Simulation summary

TiTa$_{2}$NbCo$_{8}$ (space group R3m), -0.8% strain applied along the [0001] axis | PBEsol | a-axis lattice constant: 4.692 angstrom | c-axis lattice parameter: 22.76 angstrom | density: 11.19 g/cm³ | avg. NN distance r$_{NN}$: 2.443 angstrom | min. Co–1NN distance: 2.318 angstrom | longest Co bond length in the first coordination shell: 2.373 angstrom
high-temperature LaIr$_{2}$Si$_{2}$ | PBEsol | a-axis lattice constant: 4.174 angstrom | c-axis lattice parameter: 9.919 angstrom | density: 11.14 g/cm³ | avg. NN distance r$_{NN}$: 2.584 angstrom | min. La–1NN distance: 3.173 angstrom | longest La bond length in the first coordination shell: 3.286 angstrom; vs observed: a = 4.187, c = 9.938 Å (powder XRD)